First-principles data

We ran r2SCAN with independent particles and HSE06's gap on tetragonal magnesium gallium tin nitride MgGa2SnN4 in I-42m (gap: HSE06, wavelength: 532, thickness: 500) and found that its polarization anisotropy of the absorption onset is 0.04 eV, its abs. coeff. (532 nm) is 0.00 per μm, its maximum theoretical power conversion efficiency (PCE) of a solar absorber layer 500 nm thick is 13.1 % and its ion-clamped dielectric constant within the independent-particle approximation (IPA) is 5.22.

When pyrite-type ZnSe2 in Pa-3 (gap: HSE06, wavelength: 589, thickness: 500) is calculated with r2SCAN with independent particles and HSE06's gap, the polarization anisotropy of the absorption onset is 0.00 eV, the abs. coeff. (589 nm) is 0.33 per μm, the maximum theoretical power conversion efficiency (PCE) of a solar absorber layer 500 nm thick is 14.8 % and the ion-clamped dielectric constant within the independent-particle approximation (IPA) is 9.21.

When triclinic NbCuO3F in P-1 is calculated with r2SCAN+U with independent particles and r2SCAN+U's gap, the polarization anisotropy of the absorption onset is 0.32 eV, the ion-clamped dielectric constant within the independent-particle approximation (IPA) is 4.55, the abs. coeff. (589 nm) is 0.00 per μm and the maximum theoretical power conversion efficiency (PCE) of a solar absorber layer 30 nm thick is 2.46 %.

When cubic cadmium scandium sulfide CdSc2S4 in Fd-3m (gap: HSE06, wavelength: 589, thickness: 500) is calculated with r2SCAN with independent particles and HSE06's gap, the polarization anisotropy of the absorption onset is 0.00 eV, the abs. coeff. (589 nm) is 0.88 per μm, the maximum theoretical power conversion efficiency (PCE) of a solar absorber layer 500 nm thick is 15.7 % and the ion-clamped dielectric constant within the independent-particle approximation (IPA) is 6.17.

When cubic magnesium iron chromium oxide MgFeCr4O8 in F-43m is calculated with r2SCAN+U with independent particles and r2SCAN+U's gap, the polarization anisotropy of the absorption onset is 1.09 eV, the ion-clamped dielectric constant within the independent-particle approximation (IPA) is 4.78, the abs. coeff. (589 nm) is 0.53 per μm and the maximum theoretical power conversion efficiency (PCE) of a solar absorber layer 50 nm thick is 4.5 %.

When triclinic magnesium vanadium oxide MgV4O10 in P-1 is calculated with r2SCAN+U with independent particles and r2SCAN+U's gap, the polarization anisotropy of the absorption onset is 0.50 eV, the ion-clamped dielectric constant within the independent-particle approximation (IPA) is 5.71, the abs. coeff. (589 nm) is 3.18 per μm and the maximum theoretical power conversion efficiency (PCE) of a solar absorber layer 30 nm thick is 4.58 %.

We ran r2SCAN with independent particles and HSE06's gap on monoclinic Hg2Mg2TeSe3 in C2 (gap: HSE06, wavelength: 1064, thickness: 500) and found that its polarization anisotropy of the absorption onset is 0.10 eV, its abs. coeff. (1064 nm) is 0.00 per μm, its maximum theoretical power conversion efficiency (PCE) of a solar absorber layer 500 nm thick is 27.5 % and its ion-clamped dielectric constant within the independent-particle approximation (IPA) is 6.59.

When rhombohedral CuBiP2Se6 in R-3 (gap: HSE06, wavelength: 589, thickness: 500) is calculated with r2SCAN+rVV10 with independent particles and HSE06's gap, the polarization anisotropy of the absorption onset is 0.11 eV, the abs. coeff. (589 nm) is 0.00 per μm, the maximum theoretical power conversion efficiency (PCE) of a solar absorber layer 500 nm thick is 15.2 % and the ion-clamped dielectric constant within the independent-particle approximation (IPA) is 9.26.

We ran r2SCAN with independent particles and HSE06's gap on tetragonal barium scandium fluoride Ba3Sc2F12 in P4/mbm (gap: HSE06, wavelength: 589, thickness: 500) and found that its polarization anisotropy of the absorption onset is 0.04 eV, its abs. coeff. (589 nm) is 0.00 per μm, its maximum theoretical power conversion efficiency (PCE) of a solar absorber layer 500 nm thick is 0.0 %, its ion-clamped dielectric constant within the independent-particle approximation (IPA) is 2.39 and its Abbe coefficient is 90.9.

We ran r2SCAN+D4 with independent particles and HSE06's gap on YSb3Te6 in P21/m and found that its polarization anisotropy of the absorption onset is 0.14 eV, its maximum theoretical power conversion efficiency (PCE) of a solar absorber layer 500 nm thick is 19.4 %, its ion-clamped dielectric constant within the independent-particle approximation (IPA) is 18.01 and its abs. coeff. (589 nm) is 40.07 per μm.

We ran r2SCAN+U with independent particles and r2SCAN+U's gap on monoclinic copper vanadium oxide CuV5O12 in C2 and found that its polarization anisotropy of the absorption onset is 0.34 eV, its ion-clamped dielectric constant within the independent-particle approximation (IPA) is 6.88, its abs. coeff. (589 nm) is 16.58 per μm and its maximum theoretical power conversion efficiency (PCE) of a solar absorber layer 30 nm thick is 4.81 %.

We ran r2SCAN+rVV10 with independent particles and HSE06's gap on orthorhombic InBa2SbTe5 in Pnma and found that its polarization anisotropy of the absorption onset is 0.19 eV, its ion-clamped dielectric constant within the independent-particle approximation (IPA) is 10.39, its maximum theoretical power conversion efficiency (PCE) of a solar absorber layer 500 nm thick is 24.4 % and its abs. coeff. (589 nm) is 15.72 per μm.

We ran r2SCAN+U with independent particles and r2SCAN+U's gap on monoclinic NiCu2SiO5 in C2/m and found that its polarization anisotropy of the absorption onset is 0.10 eV, its ion-clamped dielectric constant within the independent-particle approximation (IPA) is 4.06, its abs. coeff. (589 nm) is 0.64 per μm and its maximum theoretical power conversion efficiency (PCE) of a solar absorber layer 30 nm thick is 6.24 %.

When orthorhombic calcium indium antimonide Ca5In2Sb6 in Pbam is calculated with r2SCAN+rVV10 with independent particles and HSE06's gap, the polarization anisotropy of the absorption onset is 0.15 eV, the ion-clamped dielectric constant within the independent-particle approximation (IPA) is 12.56, the maximum theoretical power conversion efficiency (PCE) of a solar absorber layer 500 nm thick is 15.9 % and the abs. coeff. (589 nm) is 18.51 per μm.

We ran r2SCAN with independent particles and HSE06's gap on CuSbS2 in Pnma and found that its polarization anisotropy of the absorption onset is 0.09 eV, its ion-clamped dielectric constant within the independent-particle approximation (IPA) is 11.16, its maximum theoretical power conversion efficiency (PCE) of a solar absorber layer 500 nm thick is 20.5 % and its abs. coeff. (589 nm) is 3.98 per μm.

We ran r2SCAN+rVV10 with independent particles and HSE06's gap on tetragonal LiSiBO4 in I-4 (gap: HSE06, wavelength: 589, thickness: 500) and found that its polarization anisotropy of the absorption onset is 0.16 eV, its abs. coeff. (589 nm) is 0.00 per μm, its maximum theoretical power conversion efficiency (PCE) of a solar absorber layer 500 nm thick is 0.0 %, its ion-clamped dielectric constant within the independent-particle approximation (IPA) is 2.54 and its Abbe coefficient is 97.4.

We ran r2SCAN with independent particles and HSE06's gap on CdBe4Te5 in I-4m2 and found that its polarization anisotropy of the absorption onset is 0.38 eV, its ion-clamped dielectric constant within the independent-particle approximation (IPA) is 7.08, its maximum theoretical power conversion efficiency (PCE) of a solar absorber layer 500 nm thick is 2.7 % and its abs. coeff. (589 nm) is 0.00 per μm.

We ran r2SCAN with independent particles and HSE06's gap on Hg3GeO4 in P1 (gap: HSE06, wavelength: 589, thickness: 500) and found that its polarization anisotropy of the absorption onset is 0.06 eV, its abs. coeff. (589 nm) is 0.00 per μm, its maximum theoretical power conversion efficiency (PCE) of a solar absorber layer 500 nm thick is 0.5 %, its ion-clamped dielectric constant within the independent-particle approximation (IPA) is 4.45 and its Abbe coefficient is 14.7.

We ran r2SCAN with independent particles and HSE06's gap on Mo2Te3Se in P3m1 and found that its polarization anisotropy of the absorption onset is 0.15 eV, its ion-clamped dielectric constant within the independent-particle approximation (IPA) is 15.23, its maximum theoretical power conversion efficiency (PCE) of a solar absorber layer 500 nm thick is 20.7 % and its abs. coeff. (589 nm) is 29.80 per μm.

When monoclinic AlSrSiN3 in Cc (gap: HSE06, wavelength: 589, thickness: 500) is calculated with r2SCAN with independent particles and HSE06's gap, the polarization anisotropy of the absorption onset is 0.13 eV, the abs. coeff. (589 nm) is 0.00 per μm, the maximum theoretical power conversion efficiency (PCE) of a solar absorber layer 500 nm thick is 0.0 %, the ion-clamped dielectric constant within the independent-particle approximation (IPA) is 4.31 and the Abbe coefficient is 34.3.

When trigonal strontium nickel oxide Sr4Ni3O9 in P321 is calculated with r2SCAN+U with independent particles and r2SCAN+U's gap, the polarization anisotropy of the absorption onset is 0.05 eV, the ion-clamped dielectric constant within the independent-particle approximation (IPA) is 5.87, the abs. coeff. (589 nm) is 7.99 per μm and the maximum theoretical power conversion efficiency (PCE) of a solar absorber layer 50 nm thick is 14.6 %.

We ran r2SCAN+rVV10 with independent particles and HSE06's gap on rhombohedral FeF3 (gap: HSE06, wavelength: 589, thickness: 500) and found that its polarization anisotropy of the absorption onset is 0.01 eV, its abs. coeff. (589 nm) is 0.00 per μm, its maximum theoretical power conversion efficiency (PCE) of a solar absorber layer 500 nm thick is 0.0 %, its ion-clamped dielectric constant within the independent-particle approximation (IPA) is 2.65 and its Abbe coefficient is 33.0.

We ran r2SCAN+rVV10 with independent particles and HSE06's gap on wurtzite-stannite ZnCu2SiS4 and found that its polarization anisotropy of the absorption onset is 0.24 eV, its ion-clamped dielectric constant within the independent-particle approximation (IPA) is 6.27, its maximum theoretical power conversion efficiency (PCE) of a solar absorber layer 500 nm thick is 5.2 % and its abs. coeff. (589 nm) is 0.00 per μm.

We ran r2SCAN+U with independent particles and r2SCAN+U's gap on triclinic Cu3As2O8 in P-1 and found that its polarization anisotropy of the absorption onset is 0.18 eV, its ion-clamped dielectric constant within the independent-particle approximation (IPA) is 4.15, its abs. coeff. (589 nm) is 0.00 per μm and its maximum theoretical power conversion efficiency (PCE) of a solar absorber layer 50 nm thick is 7.6 %.

We ran r2SCAN+U with independent particles and r2SCAN+U's gap on orthorhombic calcium manganese tin oxide CaMnSnO4 in Pmc2_1 (gap: own, wavelength: 589, thickness: 50) and found that its polarization anisotropy of the absorption onset is 0.24 eV, its abs. coeff. (589 nm) is 0.25 per μm, its maximum theoretical power conversion efficiency (PCE) of a solar absorber layer 50 nm thick is 1.3 % and its ion-clamped dielectric constant within the independent-particle approximation (IPA) is 4.13.

When pseudocubic Si3P4 in P-43m (gap: own, wavelength: 589, thickness: 500) is calculated with r2SCAN with independent particles and r2SCANh's gap, the polarization anisotropy of the absorption onset is 0.00 eV, the abs. coeff. (589 nm) is 4.29 per μm, the maximum theoretical power conversion efficiency (PCE) of a solar absorber layer 500 nm thick is 25.9 % and the ion-clamped dielectric constant within the independent-particle approximation (IPA) is 10.85.

We ran r2SCAN with independent particles and HSE06's gap on triclinic Sn3TiCa4Si4O20 in P-1 (gap: HSE06, wavelength: 589, thickness: 500) and found that its polarization anisotropy of the absorption onset is 0.08 eV, its abs. coeff. (589 nm) is 0.00 per μm, its maximum theoretical power conversion efficiency (PCE) of a solar absorber layer 500 nm thick is 0.0 %, its ion-clamped dielectric constant within the independent-particle approximation (IPA) is 3.14 and its Abbe coefficient is 48.0.

Experiment gives CuP2 (monoclinic, P21/c) an electronic permittivity of 10.5 (film, 300 K, spectroscopic ellipsometry). When monoclinic copper phosphide CuP2 in P2_1/c is calculated with r2SCAN with independent particles and HSE06's gap, the polarization anisotropy of the absorption onset is 0.11 eV, the ion-clamped dielectric constant within the independent-particle approximation (IPA) is 13.15, the maximum theoretical power conversion efficiency (PCE) of a solar absorber layer 500 nm thick is 20.6 % and the abs. coeff. (589 nm) is 6.18 per μm.

We ran r2SCAN with independent particles and HSE06's gap on trigonal AlGeO3 in P-31m (gap: HSE06, wavelength: 193, thickness: 500) and found that its polarization anisotropy of the absorption onset is 0.81 eV, its abs. coeff. (193 nm) is 31.07 per μm, its maximum theoretical power conversion efficiency (PCE) of a solar absorber layer 500 nm thick is 0.0 %, its ion-clamped dielectric constant within the independent-particle approximation (IPA) is 3.18 and its Abbe coefficient is 42.5.

We ran r2SCAN with independent particles and HSE06's gap on K2CuSb in Cmcm (gap: HSE06, wavelength: 589, thickness: 500) and found that its polarization anisotropy of the absorption onset is 0.38 eV, its abs. coeff. (589 nm) is 0.52 per μm, its maximum theoretical power conversion efficiency (PCE) of a solar absorber layer 500 nm thick is 15.3 % and its ion-clamped dielectric constant within the independent-particle approximation (IPA) is 6.35.

We ran r2SCAN with independent particles and HSEsol's gap on orthorhombic AlCdSbTe in Pmn2_1 (gap: own, wavelength: 589, thickness: 500) and found that its polarization anisotropy of the absorption onset is 0.11 eV, its abs. coeff. (589 nm) is 2.17 per μm, its maximum theoretical power conversion efficiency (PCE) of a solar absorber layer 500 nm thick is 22.1 % and its ion-clamped dielectric constant within the independent-particle approximation (IPA) is 8.67.

We ran r2SCAN+U with independent particles and r2SCAN+U's gap on calcite-type VBO3 and found that its polarization anisotropy of the absorption onset is 0.17 eV, its ion-clamped dielectric constant within the independent-particle approximation (IPA) is 4.66, its abs. coeff. (589 nm) is 14.11 per μm and its maximum theoretical power conversion efficiency (PCE) of a solar absorber layer 50 nm thick is 6.7 %.